First-principles data

crystal & symmetry & system & method & remark & result & experiment \\
\hline
stannite Cu₂CdSiTe₄ & - & - & PBEsol+D3(BJ) & - & calculated width of the largest electronic gap close to EF 0.342 eV; calculated energy gap between occupied and unoccupied states 0.342 eV & - \\
cubic barium stannate & - & Ag on the Sn site, substituted fraction x = 1/7 & DFT-HSE06 & - & calculated width of the largest electronic gap close to EF 1.005 eV; calculated energy gap between occupied and unoccupied states 0.000 eV; net spin magnetisation per cell 1 μB; maximum atom-resolved spin moment 0.466 μB & undoped BaSnO3 (perovskite, Pm-3m): band gap = 3.1 eV \\
InAl3P2As2 & P1 & Sb substituting for P (next to 3 Al and 1 In), 1 in 12 & DFT-HSE06 & - & calculated width of the largest electronic gap close to EF 1.734 eV; calculated energy gap between occupied and unoccupied states 1.734 eV & - \\
NaCaIrH₆ & F4̄3m, cubic & neutral missing Ir atom, 72 atoms/cell & DFT-r2SCAN & doubtful: the moment doesn't fit the electron count, so bands are partly filled on this k-mesh & calculated width of the largest electronic gap close to EF 3.088 eV; calculated energy gap between occupied and unoccupied states 0.000 eV & - \\
Be2SnSiAs4 & I-4 & - & DFT-HSE06 & - & calculated width of the largest electronic gap close to EF 1.340 eV; calculated energy gap between occupied and unoccupied states 1.340 eV & - \\
GaS (gallium(II) sulfide) & R3̄m, rhombohedral & Rh on the Ga site, substituted fraction x = 1/14 & B3LYP & - & calculated width of the largest electronic gap close to EF 1.764 eV; calculated energy gap between occupied and unoccupied states 1.764 eV; net spin magnetisation per cell 2 μB; maximum atom-resolved spin moment 1.114 μB & GaS (3-layer polytype, R-3m): band gap = 2.55 eV (film, room-temperature photoluminescence) \\
WSe₂ (tungsten diselenide) & - & 2D form & HSEsol & - & calculated width of the largest electronic gap close to EF 1.978 eV; calculated energy gap between occupied and unoccupied states 1.978 eV & - \\
Y₂Se₃ (yttrium(III) selenide) & C2/m, monoclinic & neutral missing Se atom (site 1 of 2), 30 atoms/cell & DFT-HSE06 & doubtful: the moment doesn't fit the electron count, so bands are partly filled on this k-mesh & calculated width of the largest electronic gap close to EF 1.385 eV; calculated energy gap between occupied and unoccupied states 0.000 eV; net spin magnetisation per cell 1.5 μB; maximum atom-resolved spin moment 0.100 μB & - \\
MgZn₆O₇ & Cm, monoclinic & neutral missing O atom (site 2 of 7), 28 atoms/cell & DFT-HSE06 & - & calculated width of the largest electronic gap close to EF 2.585 eV; calculated energy gap between occupied and unoccupied states 2.585 eV & - \\
ε-molybdenum trioxide & - & P on the Mo site, 25% P doping & DFT-HSE06 & doubtful & calculated width of the largest electronic gap close to EF 2.364 eV & undoped MoO3 (Pnma): optical gap = 3.05 eV (approximate) \\
orthorhombic indium vanadate & - & Al on the vanadium site, substituted fraction x = 1/6 & DFT-HSE06 & - & calculated width of the largest electronic gap close to EF 2.574 eV; calculated energy gap between occupied and unoccupied states 2.574 eV; net spin magnetisation per cell 2 μB; maximum atom-resolved spin moment 0.789 μB & - \\
Hg2Zn4S3Se3 & P1 & Cl substituting for S (site 2 of 3), 1 in 6 & DFT-HSE06 & - & calculated width of the largest electronic gap close to EF 1.010 eV; calculated energy gap between occupied and unoccupied states 0.000 eV & - \\
In₂PAs & P3m1, trigonal & - & DD-r2SCANH & - & calculated width of the largest electronic gap close to EF 0.876 eV; calculated energy gap between occupied and unoccupied states 0.876 eV & - \\
RuCd2C6N6 & P-31m & - & r2SCAN50 & - & calculated width of the largest electronic gap close to EF 7.278 eV; calculated energy gap between occupied and unoccupied states 7.278 eV & - \\
CaY₂Se₄ & P2/m, monoclinic & neutral missing Se atom (5-fold site), 28 atoms/cell & DFT-HSE06 & - & calculated width of the largest electronic gap close to EF 1.471 eV; calculated energy gap between occupied and unoccupied states 0.509 eV; net spin magnetisation per cell 0.000 μB; maximum atom-resolved spin moment 0.001 μB & - \\
GaSi₃C₃N & Pm, monoclinic & P on the C site (site 2 of 3), substituted fraction x = 1/12 & DFT-PBEsol & - & calculated width of the largest electronic gap close to EF 2.293 eV; calculated energy gap between occupied and unoccupied states 0.000 eV & - \\
BiSb3S6 & P21/m & As substituting for Sb (site 1 of 3), 5.56% As & HSEsol & - & calculated width of the largest electronic gap close to EF 1.399 eV; calculated energy gap between occupied and unoccupied states 1.399 eV & - \\
ZrI₂ (zirconium diiodide) & - & neutral missing I atom (site 2 of 2) in a sheet, 36 atoms/cell & DFT-HSE06 & doubtful & calculated width of the largest electronic gap close to EF 0.568 eV; calculated energy gap between occupied and unoccupied states 0.568 eV & - \\
K₃H₂F & I4/mmm, tetragonal & O on the F site, substituted fraction x = 1/9 & DFT-PBEsol & - & calculated width of the largest electronic gap close to EF 3.812 eV; calculated energy gap between occupied and unoccupied states 0.000 eV & - \\
Al2O3 & Pbcn & Hg substituting for Al, 1 in 16 & DD-r2SCANH & - & calculated width of the largest electronic gap close to EF 4.582 eV; calculated energy gap between occupied and unoccupied states 2.765 eV; net spin magnetisation per cell 1 μB; maximum atom-resolved spin moment 0.276 μB & undoped Al2O3 (phase not stated): band gap = 9.0 eV (approximate) \\
Na₂PbI₄ & Cmmm, orthorhombic & Sn on the Pb site, 12.5% Sn doping & DFT-PBEsol & - & calculated width of the largest electronic gap close to EF 2.464 eV; calculated energy gap between occupied and unoccupied states 2.464 eV & - \\
orthorhombic perovskite potassium niobate & - & N on the O site (5-fold site), substituted fraction x = 1/24 & AM05 & - & calculated width of the largest electronic gap close to EF 1.295 eV; calculated energy gap between occupied and unoccupied states 0.105 eV & - \\
MgBeSi₂P₄ & I4̄, tetragonal & - & evGW@r2SCAN & - & calculated width of the largest electronic gap close to EF 2.051 eV; calculated energy gap between occupied and unoccupied states 2.051 eV & - \\
In₃P₂As & P6₃mc, hexagonal & neutral antisite P on the As sublattice, 36 atoms/cell & DFT-HSE06 & - & calculated width of the largest electronic gap close to EF 1.035 eV; calculated energy gap between occupied and unoccupied states 1.035 eV & - \\